{"compound": "rhombohedral CSi7", "space_group": "No. 160", "system": "H on the C site, 1 in every 4 substituted", "method": "GFN1-xTB (tight binding)", "density of states within about 0.4 eV of the Fermi energy [states/eV per atom]": 0.118}
{"compound": "FeCoPtNi", "space_group": "P4/mmm", "system": "neutral Ni-on-Pt antisite, 32-atom cell", "method": "r²SCAN", "density of states within about 0.4 eV of the Fermi energy [states/eV per atom]": 0.657, "spin polarization P close to the Fermi level [%]": -52.14, "net spin magnetic moment per cell [Bohr magnetons]": 47.53, "maximum site-projected spin moment [Bohr magnetons]": 3.195}
{"compound": "rock salt zirconium carbide", "space_group": "No. 225", "method": "WC", "density of states within about 0.4 eV of the Fermi energy [states/eV per atom]": 0.159, "G_VRH [GPa]": 171.3, "Young's modulus E in the Hill approximation [GPa]": 413.3, "elastic modulus C11 [GPa]": 492.1, "elastic modulus C12 [GPa]": 106.2, "elastic modulus C44 [GPa]": 158.2, "experiment": "shear modulus 170 GPa (cubic, 293 K, polycrystal average from single-crystal data), Young's modulus 400 GPa (ceramic, typical value), C11 472 GPa (cubic, single crystal, 298 K), C12 100 GPa (roughly, at room temperature, from phonon dispersion curves), C44 159.3 GPa (rock salt, single crystal)"}
{"compound": "Nb2P2SeS", "space_group": "C2", "method": "GGA-PBEsol", "remark": "doubtful: the average over energy may be far from the value at the Fermi level itself, and can even change the other way", "density of states within about 0.4 eV of the Fermi energy [states/eV per atom]": 0.505}
{"compound": "rhombohedral ordered RuGe0.2Si0.8", "space_group": "No. 166", "method": "r²SCAN", "density of states within about 0.4 eV of the Fermi energy [states/eV per atom]": 0.157}
{"compound": "hexagonal CaCoAuAl9", "space_group": "No. 187", "system": "Ga on the Al site (10-fold site), 1 in every 18 substituted", "method": "r²SCAN", "density of states within about 0.4 eV of the Fermi energy [states/eV per atom]": 0.328}
{"compound": "orthorhombic CsScBr2Cl", "space_group": "No. 65", "system": "neutral missing Cs atom, 30-atom simulation cell, +2.25% equibiaxial strain parallel to (110)", "method": "GGA-PBE", "density of states within about 0.4 eV of the Fermi energy [states/eV per atom]": 0.544}
{"compound": "rhombohedral Hf3ZrC3N", "space_group": "No. 160", "system": "P on the C site (site 3 of 3), 1 in every 12 substituted", "method": "GGA-PBEsol", "density of states within about 0.4 eV of the Fermi energy [states/eV per atom]": 0.195}
{"compound": "monoclinic Ge3Bi2Te6", "space_group": "No. 8", "system": "In on the Ge site (site 2 of 3), 1 in every 9 substituted", "method": "LDA", "density of states within about 0.4 eV of the Fermi energy [states/eV per atom]": 0.219}
{"compound": "monoclinic Al13Os4", "space_group": "No. 12", "system": "Sn on the Al site (site 1 of 7), Sn doping level: 7.69%", "method": "r²SCAN", "density of states within about 0.4 eV of the Fermi energy [states/eV per atom]": 0.165}
{"compound": "LaYRu6B4", "space_group": "P6/mmm", "method": "GGA-PBE", "density of states within about 0.4 eV of the Fermi energy [states/eV per atom]": 0.721, "mixing enthalpy with respect to P6/mmm LaRu3B2 and P6/mmm YRu3B2 [meV per atom]": 9.313}
{"compound": "tetragonal RuNiAl2", "space_group": "No. 123", "system": "neutral Ni on the Al site, 32-atom simulation cell", "method": "GGA-PBE", "density of states within about 0.4 eV of the Fermi energy [states/eV per atom]": 0.461}
{"compound": "trigonal ordered TaSnS3Te0.5Se0.5", "space_group": "No. 156", "method": "r²SCAN", "density of states within about 0.4 eV of the Fermi energy [states/eV per atom]": 0.352}
{"compound": "trigonal HfZrTiN3", "space_group": "No. 156", "system": "W on the Ti site, 1 in every 4 substituted", "method": "GGA-PBEsol", "density of states within about 0.4 eV of the Fermi energy [states/eV per atom]": 0.351}
{"compound": "tetragonal ZrTiCoSi2", "space_group": "No. 119", "method": "r²SCAN+rVV10", "density of states within about 0.4 eV of the Fermi energy [states/eV per atom]": 0.589, "spin polarization P close to the Fermi level [%]": 37.22, "maximum site-projected spin moment [Bohr magnetons]": 1.189}
{"compound": "rhombohedral PdZnAl4", "space_group": "No. 166", "system": "neutral Zn on the Pd site, 24-atom simulation cell", "method": "GGA-PBEsol", "density of states within about 0.4 eV of the Fermi energy [states/eV per atom]": 0.307}
{"compound": "CuGaAl4O8", "space_group": "F-43m", "system": "neutral Li interstitial, 28-atom cell", "method": "vdW-DF-cx", "density of states within about 0.4 eV of the Fermi energy [states/eV per atom]": 0.066}
{"compound": "PtPdAu2", "space_group": "P2/m", "system": "neutral Au vacancy (next to 6 Au, 2 Pd and 4 Pt), 32-atom cell", "method": "GGA-PBE", "remark": "doubtful", "density of states within about 0.4 eV of the Fermi energy [states/eV per atom]": 0.733}
{"compound": "C15 HfZn2", "space_group": "Fd-3m", "system": "Zr substituting for Hf, 1 in 8", "method": "GGA-PBE", "remark": "doubtful", "density of states within about 0.4 eV of the Fermi energy [states/eV per atom]": 0.908}
{"compound": "InGaAlBSb4", "space_group": "Cm", "system": "Pb substituting for Ga, 1 in 4", "method": "r²SCAN", "density of states within about 0.4 eV of the Fermi energy [states/eV per atom]": 0.114}
{"compound": "monoclinic In3NAsSb", "space_group": "No. 8", "method": "LAK", "density of states within about 0.4 eV of the Fermi energy [states/eV per atom]": 0.133}
{"compound": "trigonal HfNbSnS6", "space_group": "No. 156", "system": "Se on the S site (site 5 of 6), 1 in every 24 substituted", "method": "LDA", "density of states within about 0.4 eV of the Fermi energy [states/eV per atom]": 0.246}
{"compound": "rhombohedral Au4SnBi", "space_group": "No. 146", "method": "GGA-PBEsol", "density of states within about 0.4 eV of the Fermi energy [states/eV per atom]": 0.327}
{"compound": "cubic Sc16Al15Au", "space_group": "No. 225", "method": "r²SCAN", "density of states within about 0.4 eV of the Fermi energy [states/eV per atom]": 0.512}
{"compound": "TaWS4", "system": "sheet", "method": "LDA+SOC", "density of states within about 0.4 eV of the Fermi energy [states/eV per atom]": 0.430}
{"compound": "ZrTiNbN3", "space_group": "C2", "method": "SCAN", "density of states within about 0.4 eV of the Fermi energy [states/eV per atom]": 0.392}
{"compound": "omega-phase titanium", "system": "substitutional Sc (11-fold site), Sc doping level: 5.56%", "method": "LDA", "density of states within about 0.4 eV of the Fermi energy [states/eV per atom]": 1.113}
{"compound": "trigonal ordered Ge0.5SiSn0.5C", "space_group": "No. 156", "system": "neutral O in an interstitial position, 24-atom simulation cell", "method": "GGA-PBE", "density of states within about 0.4 eV of the Fermi energy [states/eV per atom]": 0.090}
{"compound": "HfSn2STe4Se", "system": "sheet", "method": "GGA-PBEsol", "density of states within about 0.4 eV of the Fermi energy [states/eV per atom]": 0.291, "E_mix (reference: HfSn2SSe5 and HfSn2STe5 sheets of the same type) [meV per atom]": 8.035}
{"compound": "orthorhombic Ti3CoPd2Ge3", "space_group": "No. 38", "method": "revTPSS", "density of states within about 0.4 eV of the Fermi energy [states/eV per atom]": 0.724}
{"compound": "Zr3Tl", "space_group": "Pm-3n", "method": "rSCAN", "density of states within about 0.4 eV of the Fermi energy [states/eV per atom]": 0.936}
{"compound": "monoclinic AuSn4", "space_group": "No. 15", "system": "Sb on the Sn site, 1 in every 24 substituted", "method": "r²SCAN", "density of states within about 0.4 eV of the Fermi energy [states/eV per atom]": 0.383}